Computed values

Formula, Space group, System, Method, Remark, Result, experiment
Sn5STe4, I4/mmm, at 1.5 GPa, PBE, -, cell volume per atom 30 Å^3/atom, -
wurtzite GaAs, P63mc, at 2 GPa, PBE, -, unit-cell edge length a 4.026 Å; cell parameter along the c axis 6.633 Å; theoretical density 5.160 g cm⁻³; average nearest-neighbor distance ⟨d_NN⟩ 2.470 Å; shortest Ga–X distance (X in the first shell) 2.470 Å; maximum first-shell Ga–neighbour separation r_max 2.481 Å, "GaAs (P63mc) at ambient pressure: a = 3.989, c = 6.564 Å (powder); GaAs (phase not stated) at ambient pressure: density = 5317 kg/m³ (4 K)"
TaWO₄, Cmmm, +2% biaxial (001) strain at constant perpendicular cell length, PBE, -, average nearest-neighbor distance ⟨d_NN⟩ 2.052 Å; shortest Ta–X distance (X in the first shell) 2.076 Å; maximum first-shell Ta–neighbour separation r_max 2.100 Å, -
ScInSi₂O₇, C2, -, HSE06, -, calculated E_g 5.2 eV, -
Cr₃MnGaSn, P4mm, cell parameters taken from Cr₃MnGaAl, PBEsol, -, electronic density of states near the Fermi level (within about 0.2 eV) 0.767 states/eV per atom, -
HfSnO₄, Cmmm, -, AM05, -, m_h* (harmonic average over directions) 1.750 m_e, -
PbHgSSe, P3m1, at a pressure of 2 GPa, PBE, -, cell volume per atom 32 Å^3/atom, -
ordered Ta₀.₅Nb₀.₅N, C2, -, PBE, -, unit-cell edge length a 10.78 Å; cell parameter along the b axis 5.237 Å; cell parameter along the c axis 5.836 Å; theoretical density 10.85 g cm⁻³; average nearest-neighbor distance ⟨d_NN⟩ 2.091 Å; interaxial angle β in the conventional cell 122.8 degrees, -
CoRuSi₄, P4/mmm, -, AM05, doubtful: it includes the strain energy of another functional's geometry, formation enthalpy -0.5 eV/atom, -
MoPtSe₄, P2/m, -, PBEsol, not the ground state; doubtful: it includes the strain energy of another functional's geometry, formation enthalpy -0.2 eV/atom, -
NaReO4, I41/a, +1.2% biaxial strain in the (001) plane, PBEsol, -, cell volume per atom 14 Å^3/atom, -
SnGe₂SiO₈, C2, -, PET-OMat-S (machine-learned potential), without LO-TO splitting, highest-frequency Γ mode without LO–TO splitting 1018 cm-1, -
LaNi₂Ge₂, I4/mmm, -, r2SCAN, -, formation enthalpy -0.7 eV/atom, -
fluorite-type PtGa2, Fm-3m, -, PBEsol, -, elastic constant C44 29.11 GPa, -
RuRhCo₈, P3m1, -, MACE-MPA-0 (machine-learned potential), without LO-TO splitting, highest-frequency Γ mode without LO–TO splitting 250 cm-1, -
VReS₂Se₂, P3m1, -, PBE+D3(BJ), -, electronic density of states near the Fermi level (within about 0.4 eV) 0.687 states/eV per atom; spin polarization near the Fermi level -6.86 %; maximum spin magnetic moment on a single atom 0.464 Bohr magnetons, -
ZrTi₂N₃, C2/m, ε_biax = +2.4% in the (010) plane, PBEsol, -, cell volume per atom 11 Å^3/atom, -
Pb₂BiNbO₆, P4/mmm, -, MACE-MPA-0 (machine-learned potential), without LO-TO splitting, highest-frequency Γ mode without LO–TO splitting 690 cm-1, -
Fe₂PtPdNi₄, Amm2, under uniaxial strain of -0.5% in the [001] direction, PBEsol, -, electronic density of states near the Fermi level (within about 0.2 eV) 0.832 states/eV per atom; spin polarization near the Fermi level -61.62 %; maximum spin magnetic moment on a single atom 2.957 Bohr magnetons; strain energy per atom 0.156 meV per atom; uniaxial stress (tension positive) -0.825 GPa, -
SbGaNAs, Pmm2, -, PBE+D3(BJ), -, lowest optical phonon frequency at Γ (imaginary shown as negative) 64.74 cm-1, -
La2YAl3O9, Cmmm, +1.6% biaxial strain in the (001) plane, MACE-MPA-0 (machine-learned potential), -, strain energy per atom 6.181 meV per atom; average of the two in-plane principal stresses (tension taken as positive) 5.575 GPa, -
Sn₅Ge₄Pb, R3m, -, PBE, -, cell volume per atom 33 Å^3/atom, -
HfNbCN, R3m, under uniaxial strain of -3% in the [1-100] direction, CHGNet 0.3.0 (machine-learned potential), -, cell volume per atom 12 Å^3/atom, -
CuGaCr₂Se₆, R3, -, HSE06, -, magnetic moment per atom 0.5 μB per atom, -
HMnO2, Pnma, started as Pnma, PBE+U, not the ground state, maximum spin magnetic moment on a single atom 3.845 Bohr magnetons, -
V₂WP₃, P-62c, -, LAK, -, cell volume per atom 14 Å^3/atom, -
PtNiGeSi, Pmn2₁, -, WC, -, calculated E_g 0.0 eV, -
Fe7Co, Im-3m, -, LAK, -, magnetic moment per atom 2.7 μB per atom, -
TaNb₃As₂P₂, Pmm2, under uniaxial strain of +2.4% in the [001] direction, PBEsol, -, cell volume per atom 17 Å^3/atom, -
In₂Sn₂O₇, Fd-3m, -, PBE, -, calculated smallest direct gap 0.264 eV, -
ZnGa₂O₄ spinel, -, -, LDA, -, cell volume per atom 10 Å^3/atom, -
WRe₃, P4/mmm, -, LAK, -, cell volume per atom 15 Å^3/atom, -